Calculated properties

Within vdW-DF3-opt2, 1T-Ta2CS2 (space group P-3m1) is found to have a density of 9.17 g/cm³, an energy above competing phases of 16 meV/atom and a states at Fermi level of 0.26 per eV per atom.

Rh13Pt3 (space group Amm2, No. 38) was studied in r²SCAN, where its net moment equals 0.00 μB/atom.

Ba12CoRu3O28 (space group P1, No. 1) was studied in r²SCAN, where its density equals 5.90 g/cm³, its energy above competing phases equals 167 meV/atom, its cohesive energy equals 4.86 eV/atom and its states at Fermi level equals 0.30 per eV per atom.

Within HSE06, Ag2InGaTe4 (space group I-4, No. 82) is found to have a calculated least direct gap of 1.10 eV, a calculated band gap with spin-orbit coupling of 0.86 eV, a density of 5.81 g/cm³ and an energy above competing phases of 2 meV/atom. In experiments on AgGa0.5In0.5Te2 (alloy, I-42d), the band gap is 1.12 eV (film, 295 K, optical absorption edge) and the band gap is 1.16 eV (film, 295 K, optical absorption edge).

SrV4O9 (space group P4/n, No. 85) was studied in r2SCAN+U, where its density equals 3.89 g/cm³ and its energy above competing phases equals 17 meV/atom.

cesium hydrosulfide (CsSH) (space group I4/m, No. 87) was studied in derived from HSE06, and from the study of self-trapping (r2SCAN+rVV10, with the carrier's self-interaction removed), with any spin-orbit correction, where its calculated band gap, with any spin-orbit shift, less the depth of the self-trapped hole's level equals 3.53 eV.

Within r2SCAN+rVV10, LaNdTe3 (space group Pnma, No. 62) is found to have a shear modulus of 26 GPa and a Young's modulus of 68 GPa.

Within r2SCAN+rVV10, the neutral tellurium vacancy in Cu2GaAlTe4 (space group I-4, No. 82) (Te-rich conditions) is found to have a defect formation energy of 2.96 eV.

Ba7Bi3O2 (space group I4/mmm) was studied in r²SCAN, where its volume equals 35.6 Å³/atom.

rhombohedral cadmium titanate was studied in r2SCAN+rVV10, where its volume equals 11.7 Å³/atom. In the lab, CdTiO3 (R-3) shows a volume of 11.85 Å³/atom (diffraction).

Within r2SCAN+rVV10, NbNiOs (space group Cmcm, No. 63) is found to have an energy of formation of -0.16 eV/atom.

magnesium tetraboride (MgB4) (space group Pnma, No. 62) was studied in HSE06, where its calculated least direct gap equals 1.10 eV.